Computed values

Task: estimate the r2SCAN-L result for orthorhombic Ba2GeS4 (space group Ama2).
Answer: volume 28.9 Å³ per atom
In the lab, Ba2GeS4 (Pnma) shows a volume of 26.92 Å³/atom (diffraction).

Task: estimate the DFT-PBEsol result for orthorhombic RhIn2 intermetallic (space group Cmc2_1) (uniaxially strained by +1.5% along [001]).
Answer: volume 21.8 Å³ per atom

Q: What does DFT-r2SCAN give for Ba3P2O2S6 (space group P-3m1)?
A: The volume is 24.8 Å³ per atom.

Q: What does TM give for orthorhombic zirconium titanium nitride (ZrTi3N2) (space group Amm2)?
A: The volume is 13.2 Å³ per atom.

Task: estimate the spline MEAM (force field) result for bct Si (space group I4/mmm) (uniaxially strained by +0.75% along [001]).
Answer: volume 20.8 Å³ per atom
When unstrained Si (Fd-3m) is measured, the volume is 20.02 Å³/atom (diffraction).

Q: What does DFT-PBEsol give for tetragonal V2MoAl intermetallic (space group P4_2/mmc)?
A: The volume is 13.9 Å³ per atom.

Task: estimate the DFT-r2SCAN result for Y2Sc2As3S (space group Cmmm).
Answer: volume 22.1 Å³ per atom

Task: estimate the DFT-PBEsol result for rhombohedral zirconium zinc carbide (Zr2ZnC) (space group R-3m).
Answer: volume 16.2 Å³ per atom